Calculated properties

Within PBEsol, C (Fd$\bar{3}$m, No. 227) (remark: without LO-TO splitting) is found to have a highest-frequency Γ mode without LO–TO splitting of 1306 1/cm. When it is measured, the highest zone-centre phonon is 1332 cm⁻¹ (diamond, single crystal, T2g, Raman). SrAs2O6 (C2/m) was studied in r2SCAN+D3(BJ)-ATM (remark: without LO-TO splitting), where its highest-frequency Γ mode without LO–TO splitting equals 857 1/cm. ZnCdTl$_{2}$F$_{6}$ (Fm$\bar{3}$m, No. 225) was studied in PBEsol+U (remark: without LO-TO splitting), where its highest-frequency Γ mode without LO–TO splitting equals 496 1/cm. Within PBEsol, InHfSeS (R3m, No. 160) (remark: without LO-TO splitting) is found to have a highest-frequency Γ mode without LO–TO splitting of 294 1/cm. TaO (R$\bar{3}$m, No. 166) (at a pressure of 8 GPa) was studied in vdW-DF3-opt1 (remark: without LO-TO splitting), where its highest-frequency Γ mode without LO–TO splitting equals 376 1/cm. Within HSE06+D3, epsilon-InSe (P$\bar{6}$m2, No. 187) (applied [1$\bar{1}$00]–[0001] shear of +3.38%) (remark: without LO-TO splitting) is found to have a highest-frequency Γ mode without LO–TO splitting of 230 1/cm. When unstrained InSe (P-6m2) is measured, the highest zone-centre phonon is 226 cm⁻¹ (Raman scattering). CuNiPdSi (I$\bar{4}$m2, No. 119) was studied in PBEsol (remark: without LO-TO splitting), where its highest-frequency Γ mode without LO–TO splitting equals 276 1/cm. Within MACE-MPA-0 (machine-learned potential), CdCaSrAsSb (Cmc2$_{1}$, No. 36) (uniaxial strain ε = -2% along [100]) (remark: without LO-TO splitting) is found to have a highest-frequency Γ mode without LO–TO splitting of 199 1/cm. Zn$_{2}$Au$_{2}$LaMg (P$\bar{3}$m1, No. 164) was studied in PET-OMat-S (machine-learned potential) (remark: without LO-TO splitting), where its highest-frequency Γ mode without LO–TO splitting equals 201 1/cm. antiperovskite InMn$_{3}$N was studied in HSE06 (remark: without LO-TO splitting), where its highest-frequency Γ mode without LO–TO splitting equals 423 1/cm. In2GaAsSb2 (P-4m2) (at 6 GPa) was studied in r2SCAN (remark: without LO-TO splitting), where its highest-frequency Γ mode without LO–TO splitting equals 243 1/cm. SnCuAu$_{2}$ (R3m, No. 160) was studied in PBEsol (remark: without LO-TO splitting), where its highest-frequency Γ mode without LO–TO splitting equals 188 1/cm.